DFT results

compound; space group; system; method; calculated energy band gap [eV]; measured
Pb2BiTaO6; Amm2; -; DFT-PBEsol; 1.4; -
Ni2Ga; P63/mmc; -; DFT-PBEsol; 0.0; -
Y2TaNbO8; C2; -1.5% uniaxial strain along [001]; hybrid DFT (HSE06); 5.2; -
KNbSe2; P63/mmc; -2% biaxial strain in the (0001) plane; PW91; 0.7; -
HfO2; P42/mnm; on the lattice of VO2; DFT-PBE; 4.0; unstrained HfO2 (amorphous): band gap 5.7 eV (electron energy loss spectroscopy)
Cs2SnI6; Fm-3m; -; HSE06@PBE; 1.0; -
NbAs; P63/mmc; -; DFT (r2SCAN); 0.0; NbAs (I41md): band gap 0 eV (metallic, no gap)
Au2BiSbSe4; Cc; -; HSEsol; 1.4; -
TiBiAl2O6; R3; -; revPBE; 0.0; -
Cd4SiS6; Cc; -; mBJ; 3.0; band gap 2.75 eV (monoclinic)
Ga5AlN6; R3; -; PBE+D3(BJ); 2.2; -
GeSSe; Cc; -3% uniaxial strain along [001]; DFT-PBE; 2.0; -
tetragonal Ruddlesden-Popper Sr3Hf2O7; -; at 7.5 GPa; DFT-PBEsol; 3.6; -
WMo3Te8; Pmm2; -2% biaxial strain in the (010) plane; HSE06@PBE; 1.1; -
AgNbO3; R-3; -; HSE06@PBE; 4.1; AgNbO3 (perovskite): band gap 2.8 eV
Al4P3As; P-4m2; +1.5% biaxial strain in the (001) plane; AM05; 1.4; -